Computed values

(110) ordered Zr0.8Ti0.2N surface (I4/m), 10.0 Å thick layer
functional: r²SCAN
calculated energy gap: 0.00 eV

(001) α-O4TeV surface, 6.0 Å thick layer
functional: PBEsol
calculated energy gap: 0.26 eV

MgAs2, (001) film, about 8 Å thick, with Bi for the outermost As
functional: r2SCAN-L
calculated energy gap: 1.07 eV

KCoCl3, (10-10) film, about 12 Å thick (on the ordered crystal's own axes), with Na for the outermost K
functional: HSE06
remark: doubtful
calculated energy gap: 3.73 eV

PdRb2SSe (Cmc21)
functional: r2SCAN+D3(BJ)-ATM
calculated energy gap: 1.26 eV

(001) MoSi6Zr2 surface (C222), 6.7 Å thick layer
functional: HSE06
calculated energy gap: 0.00 eV

Zr3NiCu2Al3 (P-62m), (10-10) surface, 5.6 Å film
functional: BEEF-vdW
calculated energy gap: 0.00 eV

AuScSn (P-62m)
functional: HSE06
calculated energy gap: 0.00 eV

(010) Cu2MgO3 surface (Pmmn), 14.0 Å thick layer
functional: LDA+U
calculated energy gap: 0.00 eV
experimental value: bulk Cu2MgO3 (Pmmn): band gap = 1.0 eV

BaCo2F6 (P-31m)
functional: PBEsol
calculated energy gap: 0.32 eV

(100) CaF6Ti surface (C2/m), 4.1 Å thick layer
functional: HSE06
calculated energy gap: 6.85 eV

La2CuSi (R3m)
functional: HSE06
calculated energy gap: 0.00 eV

(110) AgMgSn surface (F-43m), 4.6 Å thick layer
functional: LDA
calculated energy gap: 0.00 eV

LiO3 (Imm2)
functional: TASK
calculated energy gap: 0.00 eV

(001) CIn2Ti4 surface (I41/amd), 12.7 Å thick layer
functional: LDA
calculated energy gap: 0.00 eV

Mg4ZnGa, (110) film, about 12 Å thick
functional: HSE06
calculated energy gap: 0.00 eV

F3Pb, (001) slab, t ≈ 9 Å, outermost F atoms replaced with Br
functional: HISS
calculated energy gap: 3.64 eV

HgS2Zr (R-3m)
functional: HSE06
calculated energy gap: 0.54 eV

(10-10) GeSi2Ti3Zr3 surface (P-62m), 6.1 Å thick layer
functional: HSE06
calculated energy gap: 0.00 eV

BrPoSb (P3m1), free-standing 2D crystal, 4-layer-thick film
functional: HISS+SOC
calculated energy gap: 0.00 eV

(10-10) Mg6Sr2Zn3 surface (P-62m), 14.7 Å thick layer
functional: r2SCAN+D3(BJ)-ATM
calculated energy gap: 0.00 eV

HfAu2Zn, (110) film, about 9 Å thick, with Sc for the outermost Hf
functional: HSE06
calculated energy gap: 0.00 eV

CaIn2Pd4, (100) slab, ~8 Å thick, indexed on the ordered crystal's axes, outermost In replaced by Tl
functional: r²SCAN
calculated energy gap: 0.00 eV

AsGa3In3P2Sb3 (P1)
functional: evGW0@r2SCAN
calculated energy gap: 0.51 eV